First-principles data

Within r2SCAN+rVV10, Mn₄Rh₃Te₄ in I4̄2m is found to have an E_f of -0.4 eV per atom.

Within r2SCAN+rVV10, La₃MgBi₅ in P6₃/mcm is found to have an E_f of -0.9 eV per atom.

Within r2SCAN+rVV10, MgAgAs-type ErPdSb is found to have an E_f of -1.2 eV per atom.

Ba2ZnF6 in P-3m1 was studied in DFT-PBE, where its E_f equals -3.3 eV per atom.

Ta₃WTe₂ in Pmma was studied in r2SCAN+rVV10, where its E_f equals -0.2 eV per atom.

Li₂C₂O₄ in C2/m was studied in DFT (r2SCAN), where its E_f equals -1.7 eV per atom. As measured, Li2C2O4 (P21/c) has a formation enthalpy of -1375 kJ/mol (powder, 298.15 K, solution calorimetry).

BeSiO₃ in Pbcm was studied in hybrid DFT (HSE06), where its E_f equals -2.9 eV per atom.

Within DFT (r2SCAN), ScNiB2 in Pnma is found to have an E_f of -0.6 eV per atom.

Within DFT (r2SCAN), Li5SbS in R3m is found to have an E_f of -1.0 eV per atom.

K₂Pb₂BiSb in P3m1 was studied in DFT (r2SCAN), where its E_f equals -0.4 eV per atom.

CsLuHf₂O₆ in P3̄1m was studied in r2SCAN+rVV10, where its E_f equals -3.4 eV per atom.

Within r2SCAN+U, CoFe2TcO6 in Pna21 is found to have an E_f of -1.6 eV per atom.

Within DFT (r2SCAN), Pt3Ag in I4/mmm is found to have an E_f of 0.0 eV per atom.

Within r2SCAN+rVV10, NaSnS₂ in R3̄m is found to have an E_f of -0.8 eV per atom.

Within DFT (r2SCAN), KAu₃Sn₂ in C2/m is found to have an E_f of -0.3 eV per atom.

LiOsAlSi in F4̄3m was studied in DFT-PBE, where its E_f equals -0.3 eV per atom.

EuNiSn₂ in Cmcm was studied in DFT (r2SCAN), where its E_f equals -0.5 eV per atom.

Tl₂SnS₃ in Pnma was studied in DFT (r2SCAN), where its E_f equals -0.5 eV per atom.

Within r2SCAN+U, CoMnF₄ in Cm is found to have an E_f of -2.6 eV per atom.

TaNi2Si2 in I4/mmm was studied in r2SCAN+rVV10, where its E_f equals -0.5 eV per atom.

tetragonal LaSeF was studied in DFT-PBE, where its E_f equals -3.0 eV per atom.

Bi2O3 in P42/nmc was studied in DFT-PBE, where its E_f equals -1.2 eV per atom. Experimentally, Bi2O3 (P21/c) has a formation enthalpy of -138 kcal/mol (298 K).

Within DFT (r2SCAN), ScRhAs in P6̄2m is found to have an E_f of -1.2 eV per atom.

BaCaPb in F4̄3m was studied in hybrid DFT (HSE06), where its E_f equals -0.6 eV per atom.